HSE03 predicts that the (010) surface of orthorhombic Sc2YN3 (space group Immm) (film thickness 9.3 Å) has a VBM depth below vacuum of 3.7 eV.
PBE gives the (0001) surface of phenacite-type Ge3N4 (film thickness 6.2 Å) a VBM depth below vacuum of 6.2 eV.
PBE+D3 gives the (11-20) surface of rhombohedral Zn3CdMgSe5 (space group R3m) (film thickness 8.2 Å) a VBM depth below vacuum of 5.9 eV.
As measured, GeS (orthorhombic (GeS-type, Pnma)) has an ionisation energy of 5.7 eV (photoemission). LDA gives a sheet of orthorhombic GeS (space group Pnma) (3 layers) a VBM depth below vacuum of 5.1 eV.
PBE predicts that the (11-20) surface of SnZnSeTe (space group R3m) (10.2 Å film) has a VBM depth below vacuum of 4.8 eV.
PBE gives a film, in (110) orientation, of Ca2SrPBi (thickness ≈ 9 Å, indices referred to the ordered cell) a VBM depth below vacuum of 3.6 eV.
r2SCAN gives a neutral S vacancy (site 1 of 3) in a sheet of W4SeS7 (36-atom cell) (remark: doubtful) a VBM depth below vacuum of 5.9 eV.
PBEsol predicts that the (11-20) surface of Na3LiS4 (space group P-6m2) (4.3 Å film) has a VBM depth below vacuum of 3.9 eV.
PBE0@PBE gives the (010) surface of orthorhombic HfSiO4 (space group Cmmm) (film thickness 13.0 Å) a VBM depth below vacuum of 8.9 eV.
When AlAs (F-43m) is measured, the ionisation energy is 6 eV. PBE gives the (10-10) surface of WZ AlAs (film thickness 17.4 Å) a VBM depth below vacuum of 5.3 eV.
PBEsol predicts that a sheet of Mo3SeS5 (remark: doubtful) has a VBM depth below vacuum of 5.7 eV.
LDA predicts that a two-dimensional crystal of monoclinic HfSSe (space group C2/m) (2-layer) has a VBM depth below vacuum of 5.9 eV.
PBEsol predicts that a neutral Ga vacancy (next to 1 Ga, 2 Se and 1 Te) in a sheet of Ga6TeSe5 (36-atom cell) has a VBM depth below vacuum of 5.5 eV.
revPBE+D3(BJ) gives a sheet of SnGeSSe3 (space group Cm) (2 layers) (remark: doubtful) a VBM depth below vacuum of 5.9 eV.
optB88-vdW predicts that a two-dimensional crystal of orthorhombic BN (space group Fmm2) (2-layer) has a VBM depth below vacuum of 6.0 eV.
In the lab, TiO2 (anatase, I41/amd) shows an ionisation energy of 7.3 eV (valence band maximum relative to vacuum). LDA predicts that the (010) surface of brookite TiO2 (space group Pbca) (film thickness 13.8 Å) has a VBM depth below vacuum of 8.1 eV.